GGA-PBEsol predicts that ScIn2Al3N6 (P31m) has a lattice parameter a of 5.685 Å, a lattice parameter c of 5.435 Å, a crystal density of 4.798 g/cm³, a mean NN distance of 1.948 Å and a minimum interatomic distance of 1.873 Å. Measurements on Cd0.5Zn0.5S0.5Se0.5 (wurtzite, P63mc) find a band gap of 2.43 eV (film, 300 K, optical transmission). PBE0@PBE gives the (112̄0) surface of ZnCdSSe (#156) (t_film = 6.1 Å) a calculated energy gap of 3.83 eV. rVV10 predicts that the neutral point defect Vac_Se in trigonal selenium (+3% biaxial strain in the (0001) plane, 27-atom supercell) has an average outward displacement of the defect's nearest neighbors of -0.179 Å and a largest displacement magnitude among host-lattice atoms of 0.228 Å. r²SCAN predicts that Pb substituting for Ag (next to 1 Ag and 6 In) in Ag3In4Sb (Pm) (16.7% Pb) has a DOS near E_F (about ±0.4 eV) of 0.353 states/eV per atom.